Computed values

Si / r²SCAN+rVV10 / G<sub>Hill</sub> 68.97 GPa / Hill Young's modulus E<sub>H</sub> 167.8 GPa / elastic stiffness c11 169.2 GPa / elastic stiffness c12 63.33 GPa / elastic stiffness c44 82.36 GPa [experimental value: shear modulus 66.6 GPa (isotropic aggregate from single-crystal elastic constants), Young's modulus 160 GPa (300 K, nominal value), C11 167.72 GPa, C12 63.9 GPa (diamond cubic, single crystal, 300 K, picosecond acoustics phonon imaging), C44 80 GPa (single crystal, 300 K)]
YGa<sub>3</sub>N<sub>4</sub> (Pm-3m), at the lattice parameters of YSc<sub>3</sub>N<sub>4</sub> / LDA / G<sub>Hill</sub> 82.69 GPa / Hill Young's modulus E<sub>H</sub> 205.3 GPa / elastic stiffness c11 188.8 GPa / elastic stiffness c12 104.3 GPa / elastic stiffness c44 129.3 GPa
ScGaO<sub>3</sub> (R3c) / r²SCAN / G<sub>Hill</sub> 83.49 GPa / Hill Young's modulus E<sub>H</sub> 219.0 GPa / elastic stiffness c11 346.2 GPa / elastic stiffness c12 175.8 GPa / elastic stiffness c13 116.7 GPa
Sr<sub>2</sub>SnTiO<sub>6</sub> (P4/mmm) / PBEsol / G<sub>Hill</sub> 102.4 GPa / Hill Young's modulus E<sub>H</sub> 255.9 GPa / elastic stiffness c11 306.6 GPa / elastic stiffness c12 114.0 GPa / elastic stiffness c13 93.49 GPa
Ir2GeSi (P21) / PET-OMat-S (machine-learned potential) / G<sub>Hill</sub> 66.74 GPa / Hill Young's modulus E<sub>H</sub> 181.1 GPa / Poisson's ratio (Voigt–Reuss–Hill average) 0.356 / polycrystalline longitudinal sound velocity 4.612 km/s / speed of sound (shear waves, polycrystal) 2.178 km/s / elastic Debye temperature θ<sub>D</sub> 300.5 K
B2 TiCu (Pm-3m) / EAM (force field) / G<sub>Hill</sub> 35.31 GPa / Hill Young's modulus E<sub>H</sub> 96.08 GPa / elastic stiffness c11 125.3 GPa / elastic stiffness c12 109.7 GPa / elastic stiffness c44 84.07 GPa / Poisson's ratio (Voigt–Reuss–Hill average) 0.361 [experimental value: TiCu (amorphous): Young's modulus 96.7 GPa (293 K), Poisson's ratio 0.36 (293 K)]
RbF (Fm-3m), on the lattice of CsF / PBE / G<sub>Hill</sub> 6.80 GPa / Hill Young's modulus E<sub>H</sub> 16.11 GPa / elastic stiffness c11 12.94 GPa / elastic stiffness c12 6.30 GPa / elastic stiffness c44 10.95 GPa [experimental value: unstrained RbF (NaCl structure, Fm-3m): Young's modulus 33.35 GPa (polycrystal, 298 K, Voigt-Reuss-Hill average of single-crystal constants, from single-crystal elastic constants); unstrained RbF (rocksalt, Fm-3m): shear modulus 13 GPa]
GeWO<sub>5</sub> (Amm2) / PET-OMAD-S (machine-learned potential) / G<sub>Hill</sub> 83.73 GPa / Hill Young's modulus E<sub>H</sub> 219.1 GPa
CoMo (Pm-3m) / EAM (force field) (remark: not the ground state) / G<sub>Hill</sub> 76.90 GPa / Hill Young's modulus E<sub>H</sub> 202.8 GPa / elastic stiffness c11 255.3 GPa / elastic stiffness c12 151.2 GPa / elastic stiffness c44 99.90 GPa / Poisson's ratio (Voigt–Reuss–Hill average) 0.318
YScGaN<sub>3</sub> (Cmmm) / PET-OMat-S (machine-learned potential) / G<sub>Hill</sub> 108.6 GPa / Hill Young's modulus E<sub>H</sub> 266.1 GPa
MnCoNi (P3m1) / MEAM (force field) / G<sub>Hill</sub> 69.64 GPa / Hill Young's modulus E<sub>H</sub> 185.2 GPa / elastic stiffness c11 291.1 GPa / elastic stiffness c12 131.8 GPa / elastic stiffness c13 124.8 GPa / elastic stiffness c33 291.1 GPa
pyrite-type SnO<sub>2</sub> (Pa-3) / PET-OMat-S (machine-learned potential) / G<sub>Hill</sub> 97.66 GPa / Hill Young's modulus E<sub>H</sub> 249.7 GPa / elastic stiffness c11 311.1 GPa / elastic stiffness c12 126.3 GPa / elastic stiffness c44 101.3 GPa / Poisson's ratio (Voigt–Reuss–Hill average) 0.279 [experimental value: SnO2 (P42/mnm): shear modulus 98 GPa (polycrystal, 293 K), Young's modulus 230 GPa (typical, dense ceramic), Poisson's ratio 0.29 (298 K)]
Cu2O (Pn-3m) / PBEsol / G<sub>Hill</sub> 5.66 GPa / Hill Young's modulus E<sub>H</sub> 16.73 GPa / elastic stiffness c11 139.9 GPa / elastic stiffness c12 125.0 GPa / elastic stiffness c44 4.70 GPa [experimental value: shear modulus 10.3 GPa (single crystal, ultrasonic), Young's modulus 30.1 GPa, C11 121 GPa, C12 105 GPa (cuprite, simple cubic, quoted earlier experiment), C44 12.1 GPa (pulse-echo)]
Hg<sub>2</sub>MgZn<sub>3</sub>Se<sub>6</sub> (Cm) / PET-MAD-S 1.6 (machine-learned potential) / G<sub>Hill</sub> 20.98 GPa / Hill Young's modulus E<sub>H</sub> 55.58 GPa / max. Γ phonon freq. (computed cell) 301.2 cm^-1 / relative energy vs. the P1 ordering with 50% heteroatomic pairs -0.255 meV atom⁻¹
Ni<sub>4</sub>Cu<sub>3</sub>Al<sub>7</sub> (P3m1) / MACE-MPA-0 (machine-learned potential) / G<sub>Hill</sub> 26.89 GPa / Hill Young's modulus E<sub>H</sub> 74.66 GPa / elastic stiffness c11 177.4 GPa / elastic stiffness c12 102.8 GPa / elastic stiffness c13 70.08 GPa / elastic stiffness c33 168.4 GPa
HfIr<sub>3</sub> (Pm-3m) / MACE-MPA-0 (machine-learned potential) / G<sub>Hill</sub> 152.5 GPa / Hill Young's modulus E<sub>H</sub> 385.2 GPa / elastic stiffness c11 410.1 GPa / elastic stiffness c12 201.2 GPa / elastic stiffness c44 196.5 GPa / Poisson's ratio (Voigt–Reuss–Hill average) 0.263